crystal & symmetry & case & functional & remark & result & measured \\
\hline
SrBi$_{2}$S$_{4}$ & R$\bar{3}$m & - & LDA & doubtful: it includes the strain energy of another functional's geometry & energy per atom referenced to the R3m structure -159.5 meV per atom & - \\
Ba$_{3}$Ni$_{2}$O$_{6}$ & I4/mmm & - & MACE-MPA-0 (machine-learned potential) & - & cell volume per atom 15.9 Å3/atom & - \\
Cr$_{3}$Ge$_{5}$Se$_{2}$Te$_{6}$ & Cm & - & r²SCAN & doubtful: it includes the strain energy of another functional's geometry & E$_{f}$ -0.15 eV/atom & - \\
Mn$_{2}$Co$_{3}$Ge & P$\bar{3}$m1 & - & SCAN & - & E$_{f}$ -0.30 eV/atom & - \\
columbium carbide (NbC) & P$\bar{6}$m2 & - & GGA-PBEsol & - & cell volume per atom 11.3 Å3/atom & NbC (Fm-3m): volume = 11.16 Å³/atom (diffraction) \\
In$_{2}$GaAlS$_{4}$ & I$\bar{4}$ & - & r²SCAN & - & electron band mass 0.41 m₀ & - \\
CdHgSSe & P3m1 & -1.6% biaxial strain in the (0001) plane & PBEsol+D3(BJ) & - & frequency of the lowest Γ-point optical mode (negative values denote imaginary frequencies) 18.00 cm-1 & - \\
WCo6Al5 & Cmmm & spins ferromagnetic & v2-sregTM & - & net magnetic moment μ 0.28 μB per atom & - \\
V$_{6}$WFe & Amm2 & under biaxial strain of +1% in the (001) plane, other dimensions fixed & GGA-PBEsol & - & N(E) within ~0.2 eV of E$_{F}$ 1.089 states/eV per atom; energy relative to the unstrained structure 3.864 meV per atom; direction-averaged in-plane stress σ$_{ip}$ (positive for tension) 4.641 GPa & - \\
carbon (C) & I4/mmm & - & HISS & - & calculated E$_{gap}$ 0.00 eV & C (diamond, Fd-3m): band gap = 5.45 eV (undoped) \\
TaNb$_{3}$Au$_{8}$ & Immm & - & LDA & doubtful: it includes the strain energy of another functional's geometry & E$_{f}$ -0.13 eV/atom & - \\
MoCo$_{4}$Al$_{5}$ & P4/mmm & (001) in-plane biaxial strain of +2.4% & rev-vdW-DF2 & - & N(E) within ~0.2 eV of E$_{F}$ 0.717 states/eV per atom & - \\
CaFeNiSi$_{2}$ & I$\bar{4}$m2 & - & WC & - & calculated E$_{gap}$ 0.00 eV & - \\
C$_{4}$H$_{2}$N$_{2}$Te$_{4}$ & P2$_{1}$/c & at a pressure of 4.5 GPa & r²SCAN+rVV10 & - & N(E) within ~0.4 eV of E$_{F}$ 0.205 states/eV per atom & - \\
Mn$_{2}$CoN & P$\bar{6}$m2 & - & r²SCAN+rVV10 & doubtful: it includes the strain energy of another functional's geometry & E$_{f}$ -0.09 eV/atom & - \\
Ti$_{2}$SnPtTe$_{8}$ & P2/m & - & rev-vdW-DF2 & - & cell volume per atom 28.4 Å3/atom & - \\
Cs$_{2}$CrClBr$_{5}$ & I4mm & - & HSE & - & net magnetic moment μ 0.22 μB per atom & - \\
Pb$_{4}$CdTe$_{5}$ & C2/m & at a pressure of 6 GPa & GFN1-xTB (tight binding) & - & cell volume per atom 28.0 Å3/atom & - \\
ScZrTaO$_{6}$ & P4$_{2}$nm & - & r²SCAN & - & a-axis length 4.806 Å; c 9.537 Å; ρ$_{calc}$ 6.227 g/cm³; mean nearest-neighbor separation 2.018 Å; shortest center-to-vertex distance in the Zr coordination polyhedron 2.094 Å; longest Zr bond length in the first coordination shell 2.117 Å & - \\
Sr$_{2}$Pt$_{2}$SiGe$_{5}$ & Amm2 & - & GGA-PBEsol & - & E$_{f}$ -0.68 eV/atom & - \\
MgZnSe2 & P4/mmm & - & BEEF-vdW & - & cell volume per atom 20.6 Å3/atom & - \\
Ba$_{6}$MgHg & I4/mmm & - & PET-OMat-S (machine-learned potential) & - & frequency of the lowest Γ-point optical mode (negative values denote imaginary frequencies) 30.26 cm-1 & - \\
Sc$_{2}$Hf$_{5}$ZrN$_{8}$ & I4/mmm & at a pressure of 6 GPa & r²SCAN & - & N(E) within ~0.4 eV of E$_{F}$ 0.272 states/eV per atom & - \\
B4P3As & I-42m & -3% uniaxial strain along [001] & GGA-PBEsol & - & cell volume per atom 11.8 Å3/atom & - \\